Simulation summary

formula & space group & case & measured & theory & remark & result \\
\hline
CaMg2N2 (calcium magnesium nitride) & P-3m1, No. 164 & - & - & r2SCAN & - & Tr(κ_L)/3 at room temperature 16.96 W/m·K; in-plane (⊥ c) lattice thermal conductivity at room temperature 18.34 W/m·K; κ_L along the c axis at room temperature 14.22 W/m·K; average lattice thermal conductivity of the isotopically pure crystal at room temperature 17.49 W/m·K \\
BaZnO2 (barium zinc oxide) & Cmcm, No. 63 & +1% biaxial strain in the (010) plane & - & PET-OMAD-S (machine-learned potential) & - & Tr(κ_L)/3 at room temperature 3.477 W/m·K; average lattice thermal conductivity of the isotopically pure crystal at room temperature 3.494 W/m·K \\
Ge7Sn9 & P3m1, No. 156 & - & - & r2SCAN & doubtful; metallic, and in good metals electrons carry most of the heat; the lattice part leaves out scattering by electrons, so may be too high & Tr(κ_L)/3 at room temperature 16.13 W/m·K; in-plane (⊥ c) lattice thermal conductivity at room temperature 18.33 W/m·K; average lattice thermal conductivity of the isotopically pure crystal at room temperature 17.18 W/m·K \\
MgZn2O3 (magnesium zinc oxide) & Imm2, No. 44 & - & - & PET-OMAD-S (machine-learned potential) & - & Tr(κ_L)/3 at room temperature 32.10 W/m·K; average lattice thermal conductivity of the isotopically pure crystal at room temperature 34.57 W/m·K \\
wolframite-type WMgO4 & - & - & - & r2SCAN & doubtful: two programs disagree under PBEsol & Tr(κ_L)/3 at room temperature 7.558 W/m·K; average lattice thermal conductivity of the isotopically pure crystal at room temperature 7.632 W/m·K \\
ZnO (zinc oxide) & - & - & thermal conductivity 0.54 W/(cm K) (wurtzite, approximate value), thermal conductivity 60 W/(m K) (wurtzite, in the basal plane), thermal conductivity 55 W/(m K) (along c, 295 K, time-domain thermoreflectance) & PBEsol & - & Tr(κ_L)/3 at room temperature 48.48 W/m·K; in-plane (⊥ c) lattice thermal conductivity at room temperature 46.08 W/m·K; κ_L along the c axis at room temperature 53.30 W/m·K; average lattice thermal conductivity of the isotopically pure crystal at room temperature 53.97 W/m·K \\
chalcopyrite BeSiN2 & I-42d, No. 122 & at 5 GPa & - & PET-OMat-S (machine-learned potential) & - & Tr(κ_L)/3 at room temperature 182.0 W/m·K; in-plane (⊥ c) lattice thermal conductivity at room temperature 174.2 W/m·K; κ_L along the c axis at room temperature 197.5 W/m·K; average lattice thermal conductivity of the isotopically pure crystal at room temperature 190.7 W/m·K \\
Mg2ZnO3 (magnesium zinc oxide) & I4/mmm, No. 139 & at 4 GPa & - & PET-MAD-S 1.6 (machine-learned potential) & - & Tr(κ_L)/3 at room temperature 22.52 W/m·K; in-plane (⊥ c) lattice thermal conductivity at room temperature 24.78 W/m·K; average lattice thermal conductivity of the isotopically pure crystal at room temperature 23.55 W/m·K \\
InAl3P2As2 & Amm2 & - & - & PET-OMat-S (machine-learned potential) & - & Tr(κ_L)/3 at room temperature 21.83 W/m·K; average lattice thermal conductivity of the isotopically pure crystal at room temperature 21.86 W/m·K \\
InAl3As4 (indium aluminum arsenide) & P-43m, No. 215 & - & - & PET-MAD-S 1.6 (machine-learned potential) & - & Tr(κ_L)/3 at room temperature 27.86 W/m·K; average lattice thermal conductivity of the isotopically pure crystal at room temperature 27.93 W/m·K \\
MoWTe4 (molybdenum tungsten telluride) & P-6m2, No. 187 & 1 + 1 superlattice & - & r2SCAN+rVV10 & - & Tr(κ_L)/3 at room temperature 17.86 W/m·K; in-plane (⊥ c) lattice thermal conductivity at room temperature 25.96 W/m·K; average lattice thermal conductivity of the isotopically pure crystal at room temperature 18.74 W/m·K \\
CuAu-ordered AlGaAs2 & - & -0.75% biaxial strain in the (100) plane & unstrained Al0.5Ga0.5As (alloy, F-43m): thermal conductivity 11 W/(m K) (alloy) & PET-OMat-S (machine-learned potential) & - & Tr(κ_L)/3 at room temperature 34.94 W/m·K; in-plane (⊥ c) lattice thermal conductivity at room temperature 35.86 W/m·K; κ_L along the c axis at room temperature 33.10 W/m·K; average lattice thermal conductivity of the isotopically pure crystal at room temperature 35.45 W/m·K \\
Ga2PSb & Pmn21, No. 31 & - & - & PET-OMAD-S (machine-learned potential) & - & Tr(κ_L)/3 at room temperature 15.88 W/m·K; average lattice thermal conductivity of the isotopically pure crystal at room temperature 16.23 W/m·K \\
rock-salt GaN & - & -1% uniaxial strain along [001] & GaN (P63mc): thermal conductivity 2 W/(cm K) (single crystal, 1e+18 carriers per cm³, in the basal plane, 298 K, n-type, laser flash); unstrained GaN (P63mc): thermal conductivity 220 W/(m K); unstrained GaN (wurtzite, P63mc): thermal conductivity 225 W/(m K) (along c, low defect density, natural isotopes) & PET-MAD-S 1.6 (machine-learned potential) & - & Tr(κ_L)/3 at room temperature 12.36 W/m·K; in-plane (⊥ c) lattice thermal conductivity at room temperature 12.20 W/m·K; κ_L along the c axis at room temperature 12.67 W/m·K; average lattice thermal conductivity of the isotopically pure crystal at room temperature 12.43 W/m·K \\
CdHgZn6S8 (cadmium mercury zinc sulfide) & P3m1, No. 156 & - & - & r2SCAN & doubtful & Tr(κ_L)/3 at room temperature 3.553 W/m·K; κ_L along the c axis at room temperature 1.485 W/m·K; average lattice thermal conductivity of the isotopically pure crystal at room temperature 3.690 W/m·K \\
zinc-blende CdSe & F-43m & -0.8% uniaxial strain along [111] & unstrained CdSe (P63mc): thermal conductivity 4.53 W/(m K) (295 K); unstrained CdSe (hexagonal, point group 6mm, P63mc): thermal conductivity 6.2 W/(m K) (single crystal, in the basal plane, 293 K), thermal conductivity 6.9 W/(m K) (single crystal, along c, 293 K) & r2SCAN & - & Tr(κ_L)/3 at room temperature 8.540 W/m·K; in-plane (⊥ c) lattice thermal conductivity at room temperature 8.494 W/m·K; κ_L along the c axis at room temperature 8.631 W/m·K; average lattice thermal conductivity of the isotopically pure crystal at room temperature 8.854 W/m·K \\
BeZn3Te4 & P-43m & - & - & PET-OMAD-S+D3(BJ) (machine-learned potential) & - & Tr(κ_L)/3 at room temperature 17.30 W/m·K; average lattice thermal conductivity of the isotopically pure crystal at room temperature 18.13 W/m·K \\
GaSb (gallium antimonide) & - & - & thermal conductivity 0.33 W/(cm K) (zincblende) & PET-OMat-S (machine-learned potential) & - & Tr(κ_L)/3 at room temperature 24.27 W/m·K; average lattice thermal conductivity of the isotopically pure crystal at room temperature 24.81 W/m·K \\
Ga2Te3 (gallium telluride) & Imm2, No. 44 & - & Ga2Te3 (α, F-43m): thermal conductivity 0.47 W/(m K) (300 K) & PET-MAD-S 1.6 (machine-learned potential) & - & Tr(κ_L)/3 at room temperature 4.934 W/m·K; average lattice thermal conductivity of the isotopically pure crystal at room temperature 5.074 W/m·K \\
Al2SbAs & P-4m2, No. 115 & 1 + 1 superlattice & - & PET-OMat-S (machine-learned potential) & - & Tr(κ_L)/3 at room temperature 37.78 W/m·K; in-plane (⊥ c) lattice thermal conductivity at room temperature 39.99 W/m·K; κ_L along the c axis at room temperature 33.36 W/m·K; average lattice thermal conductivity of the isotopically pure crystal at room temperature 38.42 W/m·K \\